First-principles data

r2SCAN meta-GGA predicts that Mg2Co2Pb (P4/mbm) (remark: doubtful) has a C11 of 111.9 GPa, a C12 of 67.53 GPa, a C13 of 37.16 GPa, a C33 of 93.97 GPa and a C44 of 36.98 GPa.

GW (G0W0 from PBEsol) gives In2Si2O7 (C2/m) a calculated energy band gap of 5.0 eV.

HSE06 hybrid DFT gives ScGa2YN4 (Pmm2) a strong optical absorption onset E_onset at 10 μm⁻¹ of 4.187 eV, a spectral reflectance at 589 nm of 17.14 %, an index of refraction n for 589 nm light of 2.413, a 589 nm extinction coefficient of 0.000, an index of refraction n for 193 nm light of 2.444 and a 193 nm extinction coefficient of 2.070.

vdW-DF-C09 gives Hg3Zn3Se4Te2 (Cm) a calculated energy band gap of 0.0 eV.

CHGNet 0.3.0 (machine-learned potential) predicts that HfZr2O (C2) has a volume per atom of 18 Å3/atom.

PBEsol+D3(BJ) predicts that C4H8CuN2O4 (P2_1/c) (external pressure of 6 GPa) has a largest on-site spin moment of 0.559 μB.

LAK predicts that SnC (P-4m2) has a density of states within about 0.2 eV of the Fermi energy of 0.371 states/eV per atom.

r2SCAN meta-GGA gives Ag2VPO6 (C2/m) (+2% biaxial strain in the (100) plane, other dimensions held) (remark: doubtful) a hole effective mass mh* harmonically averaged over directions of 4.240 m_0.

PET-OMAD-S (machine-learned potential) predicts that Au4Ge (P4/nbm) has a ΔHf of 0.1 eV/atom.

DFT (PBEsol) gives MgBeZn4Se6 (P3m1) a hole effective mass mh* harmonically averaged over directions of 0.316 m_0.

rev-vdW-DF2 gives HfTaS2Se2 (C2/m) (-2.25% biaxial strain in the (100) plane) a calculated energy band gap of 0.0 eV.

DFT (PBEsol) gives Fe2CoPt2Ni3 (Pmmm) (-1.5% uniaxial strain along [100]) a density of states within about 0.2 eV of the Fermi energy of 0.685 states/eV per atom, a spin polarization ratio near the Fermi energy of -42.91 %, a largest on-site spin moment of 2.910 μB, a total energy per atom referenced to zero strain of 1.801 meV per atom and a uniaxial stress (+ tensile, − compressive) of -2.855 GPa.

DFT (PBEsol) predicts that ordered In0.5Al0.5P0.25As0.75 (Cmmm) (remark: doubtful) has a 589 nm extinction coefficient of 2.498.

HSE06 hybrid DFT gives LiSr2AuO4 (P4/mmm) (+2% equibiaxial strain in (001)) a volume per atom of 14 Å3/atom.

DFT (PBEsol) predicts that Ru2CoPt4Cu (P4/mmm) (-1.5% biaxial (001) strain at constant perpendicular cell length) has a density of states within about 0.2 eV of the Fermi energy of 1.148 states/eV per atom, a spin polarization ratio near the Fermi energy of -5.46 %, a largest on-site spin moment of 1.750 μB, a magnetocrystalline anisotropy energy density (positive for an easy axis) of -1.913 MJ/m³, an atomic orbital magnetic moment (most magnetic element) of 0.035 μB and a total energy per atom referenced to zero strain of 12.79 meV per atom.

DFT-LDA predicts that MoReS4 (P-3m1) has a density of states within about 0.4 eV of the Fermi energy of 0.556 states/eV per atom.

rSCAN predicts that TaCo (R-3m) has a density of states within about 0.2 eV of the Fermi energy of 0.878 states/eV per atom, a mean Fermi speed of 4.286 10⁵ m/s, a spin polarization ratio near the Fermi energy of -12.45 % and a largest on-site spin moment of 1.577 μB.

DFT (PBEsol) predicts that Zr4N3 (Cmmm) has a calculated energy band gap of 0.0 eV.

r2SCAN meta-GGA predicts that Cu4Ag2PdIn3Sn2 (Pm) has a density of states within about 0.4 eV of the Fermi energy of 0.341 states/eV per atom.

DFT-LDA predicts that VCd3 (Pm-3m) has a density of states within about 0.2 eV of the Fermi energy of 1.211 states/eV per atom, a mean Fermi speed of 2.226 10⁵ m/s, a spin polarization ratio near the Fermi energy of 9.74 % and a largest on-site spin moment of 1.523 μB.

r2SCAN meta-GGA predicts that Y2Co2CIn2 (C2/m) (external pressure of 5 GPa) has a unit-cell parameter a of 11.10 Å, a lattice parameter b of 3.844 Å, a lattice constant c of 7.285 Å, a theoretical density of 7.170 g/cc, an avg. NN distance rNN of 2.194 Å and a shortest Co–neighbor distance in the first coordination shell of 1.752 Å.

HISS gives CoNi (P4/nmm) a density of states within about 0.2 eV of the Fermi energy of 0.314 states/eV per atom, a spin polarization ratio near the Fermi energy of -44.48 % and a largest on-site spin moment of 2.010 μB. Experimentally, CoNi (alloy, Fm-3m) has an ordered moment of 1.8 μB (for Co, neutron diffuse scattering).

r2SCAN meta-GGA gives La12Pb3Al (P4/mmm) a theoretical density of 7.424 g/cc, an avg. NN distance rNN of 3.555 Å, a unit-cell parameter a of 5.055 Å, a lattice constant c of 20.27 Å and an average distance from the Pb site to its 12 nearest neighbors of 3.590 Å.

AM05 gives LuSc3C3 (Cc) (remark: doubtful: the gap is so narrow that the bands may be inverted) an electron effective mass m* of 0.12 m_0.